Simulation summary

MgNiO2 (space group Fd-3m) / r²SCAN+U / calculated least direct gap: 4.07 eV
Mg(IO3)(IO4) (space group Pmn21) / HSE / calculated least direct gap: 3.73 eV
MnSn4Te5 (space group Pmn21) / r²SCAN / calculated least direct gap: 0.54 eV
LaYSi2Te6 (space group R3) / HSE / calculated least direct gap: 1.67 eV
Pb2TiO4 (space group Imm2) / HSE / calculated least direct gap: 3.00 eV
cubic perovskite CsCdBr3 (space group Pm-3m) / HSE / calculated least direct gap: 2.42 eV [observed: CsCdBr3 (P63/mmc): optical gap 4.1 eV (experimental value quoted from earlier work)]
KCaBi (space group F-43m) / HSE / calculated least direct gap: 1.48 eV
beta-TiCl3 / r²SCAN+rVV10 / calculated least direct gap: 0.59 eV
Ba2MnSbO6 (space group I4/mmm) / HSE / calculated least direct gap: 2.44 eV
MgTe2 (space group P21/c) / HSE / calculated least direct gap: 1.92 eV
K2CdAu2(CN)6 (space group C2/m) / r²SCAN / calculated least direct gap: 3.45 eV
vacancy-ordered double perovskite Rb2ZrI6 (space group Fm-3m) / HSE / calculated least direct gap: 2.54 eV